CaRh6As4 [P-6m2], neutral As vacancy (6-fold site), 33-atom cell / PBEsol / D(E) averaged from about 0.4 eV below to about 0.4 eV above E_F: 0.476 states/eV per atom
TaMnTe2 [P21/c], two-dimensional crystal, number of layers: 2 / rVV10 / energy of cleavage: 0.50 J/m2
Sc4AgZn(110) slab [P4/mmm], 6.9 Å thick / HSE06 (remark: doubtful: the differences between the cells may be largely numerical noise or rounding) / work function Φ: 3.13 eV
Hf2Se3Te [Cm], neutral Se vacancy (site 2 of 6), 36-atom cell, from the pure elements / r2SCAN+rVV10 (remark: doubtful: it includes the strain energy of another functional's geometry) / energy of formation: 4.02 eV
K5H4F(100) slab [Immm], 7.8 Å thick / HISS (remark: doubtful: it includes the strain energy of another functional's geometry) / surface energy per unit area: 0.33 J/m2
Ag(311) slab, 4.9 Å thick / TM / D(E) averaged from about 0.2 eV below to about 0.2 eV above E_F: 0.275 states/eV per atom
Ca2MnBr6 [C2/m], two-dimensional crystal, number of layers: 2 / optPBE-vdW / total magnetic moment per atom: 0.56 μB/atom
Hf4Ti8Bi3Sb [Cm] / r2SCAN / ΔE_f: -0.25 eV atom⁻¹
Cu3Al [Pm-3n], Ge on the Al site, 1 out of 8 / PBEsol / substitutional energy: 0.41 eV
RaSnF6(11-20) slab [R-3], 11.3 Å thick / HSE06 / E_vac − E_VBM: 10.81 eV
Y2Pt2In3(001) slab [C2/m], 20.3 Å thick / r2SCAN+SOC (remark: doubtful: it includes the strain energy of another functional's geometry) / surface energy per unit area: 1.09 J/m2
Co2Ge3O8 [C2/m] / HSE12s / CBM effective mass: 0.33 m_e
MgCoAs(110) slab [Pnma], 10.1 Å thick / PBEsol / D(E) averaged from about 0.2 eV below to about 0.2 eV above E_F: 0.636 states/eV per atom / spin polarization near the Fermi level: -16.31 % / maximum atom-resolved spin moment: 0.885 μB
AgBi2Se3Cl(010) slab [P21/m], 6.1 Å thick / HISS / E_vac − E_VBM: 6.08 eV
Hg2ZnSTe2 [I-4m2], (100) surface, 8.7 Å film / HSE06 / E_vac − E_VBM: 5.51 eV
ScTiMn4 [F-43m], neutral antisite Ti on the Sc sublattice, 24-atom supercell / r2SCAN (remark: doubtful) / mean outward NN displacement Δr around the defect: -0.019 Å / largest displacement magnitude among host-lattice atoms: 0.021 Å
KCrO2 [P63/mmc], neutral O-site vacancy, 32-atom supercell / PBEsol (remark: not the ground state) / mean outward NN displacement Δr around the defect: -0.001 Å / largest displacement magnitude among host-lattice atoms: 0.034 Å
Au6Cu5(001) slab [Immm], 17.8 Å thick / PBEsol / calculated band gap: 0.00 eV
BaSrPtGe(11-20) slab [R3m], 6.6 Å thick / LDA / D(E) averaged from about 0.2 eV below to about 0.2 eV above E_F: 0.938 states/eV per atom
MnSb2O6 [P-31m] / HSE06 / calculated largest gap near E_F: 2.398 eV / calculated energy of the lowest unoccupied state relative to the highest occupied state: 2.398 eV / maximum atom-resolved spin moment: 4.633 μB [experiment: MnSb2O6 (P321): band gap = 1.78 eV (nanostructure, photoacoustic spectroscopy); MnSb2O6 (P321): ordered moment = 4.6 μB (for Mn, at 2.6 K, by neutron diffraction, on a powder)]
ZrNb2Mo [P4/mmm] / PBEsol / volume per atom: 17.9 Å^3/atom
TaSn2S2Se4 [P3m1], neutral Se-site vacancy (site 3 of 4), 36-atom supercell / rVV10 / D(E) averaged from about 0.4 eV below to about 0.4 eV above E_F: 0.342 states/eV per atom
Ba2IrO3 [Immm] / r2SCAN+rVV10 / volume per atom: 17.2 Å^3/atom
Ga2VPO8 [P-4] / revTPSS / calculated band gap: 3.86 eV
Mg4LaZn [Pmma], neutral Mg vacancy (next to 2 La, 8 Mg and 2 Zn), 24-atom cell / r2SCAN / mean outward NN displacement Δr around the defect: -0.026 Å / largest displacement magnitude among host-lattice atoms: 0.174 Å
Cs4KH5 [R-3m] / LDA (remark: doubtful) / CBM effective mass: 0.40 m_e
Sn2PtSe6 [R-3], two-dimensional crystal, 1-layer slab / r2SCAN+rVV10 / E_vac − E_VBM: 6.37 eV
rock-salt MgSe [Fm-3m], Ta on the Mg site, 1 out of 27 / PBEsol (remark: doubtful: the moment doesn't fit the electron count, so bands are partly filled on this k-mesh) / total spin magnetic moment of the cell: 2.75 μB / maximum atom-resolved spin moment: 1.445 μB
Mg2Zn2Se3Te [Cm], neutral Mg vacancy (site 1 of 2), 32-atom cell / r2SCAN / mean outward NN displacement Δr around the defect: -0.116 Å / largest displacement magnitude among host-lattice atoms: 0.158 Å
MnNi5P [P4/mmm], neutral antisite Ni on the P sublattice, 28-atom supercell / PBEsol / D(E) averaged from about 0.4 eV below to about 0.4 eV above E_F: 1.031 states/eV per atom / spin polarization near the Fermi level: 25.77 % / total spin magnetic moment of the cell: 15.14 μB / maximum atom-resolved spin moment: 3.120 μB
In2ZrCl6(001) slab [C2/m], 11.5 Å thick / SOGGA / E_vac − E_VBM: 6.56 eV
CaAg6In6 [C2/m], neutral C interstitial, 26-atom cell / PBEsol / D(E) averaged from about 0.4 eV below to about 0.4 eV above E_F: 0.320 states/eV per atom